- Ag (space group Im-3m): PBEsol mean atomic volume 17 A^3/atom [measured: Ag (Fm-3m): volume 17.05 Å³/atom (293 K, diffraction)]
- HfPdPb (space group F-43m): PBEsol (remark: doubtful) ε_∞ (isotropic average) 21.92, long-wavelength refractive index n_∞ averaged over polarisation directions 4.682
- omega-Ti, -1% [1-100] uniaxial strain: r2SCAN N(E) within ~0.2 eV of E_F 0.795 states/eV per atom, average v_F 2.253 10⁵ m/s, orientationally averaged unscreened plasma frequency 2.807 eV, ρ × λ (directional average) 18.57 10⁻¹⁶ Ω m², elastic strain energy 0.976 meV per atom, applied uniaxial stress (σ > 0 for tension) -1.756 GPa [measured: unstrained Ti (P63/mmc): plasma energy 2.52 eV (Drude fit by eye to infrared optical constants)]
- 2H-SnS2 (space group #164), +0.75% (0001) biaxial strain: HSE06@PBE calculated E_g^dir 2.353 eV [measured: unstrained SnS2 (CdI2 type (C6), P-3m1): smallest direct gap 2.88 eV (direct transition, optical absorption)]
- fluorite-type LaH2 (space group Fm-3m), +2% biaxial strain in the (001) plane: PBE+SOC calculated energy band gap 0.0 eV [measured: unstrained LaH2 (Fm-3m): band gap 0 eV (a metal, no gap)]
- HfV2B6 (space group #166): PET-OMAD-S (machine-learned potential) ΔH_f -0.8 eV per atom
- In2NSb (space group #115): TPSS N(E) within ~0.2 eV of E_F 0.426 states/eV per atom, average v_F 5.282 10⁵ m/s
- Ag2In (space group #166): PBEsol ΔH_f 0.0 eV per atom
- ordered ZnSe0.75S0.25 (space group #215): HSE06@PBE calculated energy band gap 2.5 eV
- MgLi2O2 (space group P-3m1): PBE+D3(BJ) mean atomic volume 8 A^3/atom
- W2Ta (space group #164): r2SCAN c-axis resistivity–mean free path product 9.091 10⁻¹⁶ Ω m²
- wurtzite ZnSe: GLLB-SC electron effective mass 0.13 m_e [measured: ZnSe (zincblende, F-43m): electron mass 0.17 m_e (300 K, density-of-states)]
- hexagonal close-packed Zn, at 8 GPa: r2SCAN (remark: without LO-TO splitting) highest phonon wavenumber at q = 0 (without LO–TO splitting) 176 1/cm [measured: Zn (hcp, P63/mmc) at ambient pressure: highest zone-centre phonon 4.57 THz (80 K, Γ3+ mode)]
- PtCoO2 delafossite, +4.5% (0001) biaxial strain: PBEsol lattice parameter a 2.937 angstrom, c-axis length 17.30 angstrom, ρ 11.02 g/cc, nearest-neighbor distance averaged over all atoms 1.937 angstrom, minimum first-shell distance around Pt 1.976 angstrom, distance from platinum to the furthest atom in its first coordination sphere 1.976 angstrom [measured: unstrained PtCoO2 (delafossite, R-3m): a = 2.823, c = 17.808 Å (hexagonal setting, powder XRD)]
- CdCNi3 (space group #221), constrained to the MgCNi3 lattice: PBEsol N(E) within ~0.2 eV of E_F 0.799 states/eV per atom, largest single-site spin moment (m_max) 0.000 μ_B, orientationally averaged unscreened plasma frequency 3.509 eV, ρ × λ (directional average) 11.48 10⁻¹⁶ Ω m²
- ordered Ga0.5Al0.5N (space group #160): vdW-DF-cx calculated E_g^dir 2.712 eV
- Hf2CN (space group P4/mmm): PET-OMAD-S (machine-learned potential) Hill shear modulus 170.8 GPa, Young's modulus E in the Hill approximation 416.2 GPa, elastic modulus C11 464.9 GPa, elastic modulus C12 178.5 GPa, elastic modulus C13 93.17 GPa, elastic modulus C33 557.1 GPa
- BN (space group #187), under biaxial strain of -4.5% in the (0001) plane, other dimensions fixed: optB88-vdW calculated E_g^dir 4.847 eV [measured: BN (hexagonal (layered), P63/mmc): smallest direct gap 6.42 eV (film, 300 K, photocurrent excitation spectroscopy)]
- TiNi2Zr (space group Fm-3m): r2SCAN (remark: without LO-TO splitting) highest phonon wavenumber at q = 0 (without LO–TO splitting) 229 1/cm
- zinc-blende ZnO, +2% [001] uniaxial strain: GLLB-SC calculated energy band gap 2.2 eV [measured: unstrained ZnO (zinc blende, F-43m): band gap 3.27 eV]
- NiMo (space group Pm-3m), on the lattice of WMo: PBE (remark: doubtful) average v_F 2.647 10⁵ m/s
- In2NP (space group #156): PBEsol Debye temperature derived from elastic moduli 287.1 K
- rock-salt BaTe, +1% (001) biaxial strain: HSEsol calculated E_g^dir 2.622 eV
- TaSiC2 (space group #156): PET-MAD-S 1.6 (machine-learned potential) bulk modulus B 209 GPa
- WMo2 (space group #139): PBE Debye temperature derived from elastic moduli 415.5 K
- wurtzite GaN (space group #186), -1% (0001) biaxial strain: GW (G0W0@PBEsol) calculated energy band gap 3.2 eV [measured: unstrained GaN (wurtzite, P63mc): band gap 3.4 eV (at Γ)]
- hcp Mg (space group #194): PBE Debye temperature derived from elastic moduli 412.5 K [measured: Debye temperature 400 K (compiled low-temperature limit)]
- Ge5Si (space group P3m1), +0.75% biaxial strain in the (11-20) plane: Tersoff (force field) mean atomic volume 22 A^3/atom
- NaPb3 (space group Pm-3m): PBE+D3(BJ) mean atomic volume 29 A^3/atom [measured: volume 29.13 Å³/atom (diffraction)]
- Al4As3N (space group #215): PBEsol (remark: doubtful) N(E) within ~0.4 eV of E_F 0.077 states/eV per atom
- otavite (CdCO3) (space group R-3c), -0.75% uniaxial strain along [0001]: PBEsol (remark: doubtful) in-plane (⊥ c) lattice thermal conductivity at 300 K 4.139 W/mK
- HfMoN2 (space group #187), constrained to the HfNbN2 lattice: WC N(E) within ~0.2 eV of E_F 0.654 states/eV per atom, average v_F 2.964 10⁵ m/s